Calculated properties

orthorhombic BaAgSnSb (No. 63) was studied in DFT (PBEsol), where its formation enthalpy equals -0.6 eV/atom. TaMoRu3Ir3 (P-6m2) was studied in DFT (r2SCAN), where its formation enthalpy equals -0.4 eV/atom. In3Ga2AlP2As4 (P1) was studied in DFT (r2SCAN), where its m_e* equals 0.08 m0. Within HLE17, tetragonal Au2InGaS4 (No. 82) (same cell size and shape as Ag2InGaS4) is found to have a theoretical band gap of 0.5 eV. Within DFT (PBEsol), tetragonal Cd4SSe2Te (No. 115) (external pressure of 2 GPa) is found to have a minimum optical phonon frequency ω_min at the Γ point (imaginary modes negative) of 26.57 1/cm. trigonal CsPbTlCl6 (No. 149) was studied in DFT (r2SCAN), where its unit-cell parameter a equals 7.256 Å, its c-axis length equals 7.522 Å, its mass density equals 3.665 g/cm3, its average nearest-neighbor distance ⟨d_NN⟩ equals 2.748 Å, its shortest Pb–neighbor distance in the first coordination shell equals 2.901 Å and its longest Pb–X distance (X = first-shell neighbor) equals 2.901 Å. LaGaOSe2 (Pbcm) was studied in hybrid DFT (HSE06), where its formation enthalpy equals -2.0 eV/atom. hexagonal LuHBrI (No. 186) was studied in r2SCAN+D3(BJ), where its formation enthalpy equals -1.6 eV/atom. tetragonal LaTi2Ga2 (No. 139) was studied in r2SCAN+rVV10, where its total magnetic moment per atom equals 0.5 μB/atom. Within DFT (r2SCAN), cubic Ba4PoTe3 (No. 221) is found to have a mean atomic volume of 45 Å^3/atom. Within r2SCAN+D3(BJ)+SOC, tetragonal CuSc2AsS2 (No. 119) is found to have a formation enthalpy of -1.3 eV/atom. Mn3Pt2 (P4/mmm) (+2% uniaxial strain along [100], other dimensions held) was studied in DFT (PBEsol) (remark: not the ground state; doubtful), where its DOS near E_F (about ±0.2 eV) equals 0.764 states/eV per atom, its spin polarization near E_F equals 11.75 %, its maximum site-projected spin moment equals 3.777 Bohr magnetons, its ΔE vs. the undeformed cell equals 4.262 meV atom⁻¹ and its uniaxial stress (+ tensile, − compressive) equals 4.822 GPa. AlPdAu6 (I4/mmm) (on the lattice of MgPdAu6) was studied in DFT (r2SCAN), where its DOS near E_F (about ±0.2 eV) equals 0.280 states/eV per atom. tetragonal CaY2Ru (No. 123) was studied in LAK, where its DOS near E_F (about ±0.2 eV) equals 0.601 states/eV per atom. Within PET-MAD-S 1.6 (machine-learned potential), trigonal KLiCdS2 (No. 156) is found to have a minimum optical phonon frequency ω_min at the Γ point (imaginary modes negative) of 80.91 1/cm. Within LAK, YCuAl (P-62m) is found to have a mean atomic volume of 20 Å^3/atom. monoclinic Rb2NaInBr4 (No. 10) was studied in SevenNet-l3i5 (machine-learned potential), where its formation enthalpy equals -1.5 eV/atom. monoclinic LiSn2I5 (No. 5) was studied in DFT (PBEsol) (remark: without LO-TO splitting), where its highest phonon wavenumber at q = 0 (without LO–TO splitting) equals 223 1/cm. Within DFT (r2SCAN), chalcopyrite copper aluminium diselenide (No. 122) (-1% isotropic strain within the (100) plane) is found to have a ΔE vs. the undeformed cell of 1.227 meV atom⁻¹ and a mean in-plane stress (negative in compression) of -0.914 GPa. hexagonal HfPtGa (No. 187) was studied in hybrid DFT (HSE06), where its DOS near E_F (about ±0.2 eV) equals 0.592 states/eV per atom and its ⟨v_F⟩ equals 4.704 10⁵ m/s. In the lab, TiN (Fm-3m) shows a volume of 9.51 Å³/atom (diffraction). Within hybrid DFT (HSE06), TiN (P-62m) is found to have a mean atomic volume of 10 Å^3/atom. Within DFT (r2SCAN), In4GaAsSb4 (R3m) (at 6 GPa) is found to have a minimum optical phonon frequency ω_min at the Γ point (imaginary modes negative) of 21.99 1/cm. tetragonal Fr2CsH3 (No. 139) was studied in DFT (PBEsol), where its m_e* equals 0.38 m0. Within DFT (PBEsol), triclinic NaSnAlF6 (No. 1) is found to have a minimum optical phonon frequency ω_min at the Γ point (imaginary modes negative) of 66.77 1/cm, an average high-frequency dielectric constant of 2.444 and a mean long-wavelength refractive index of 1.563.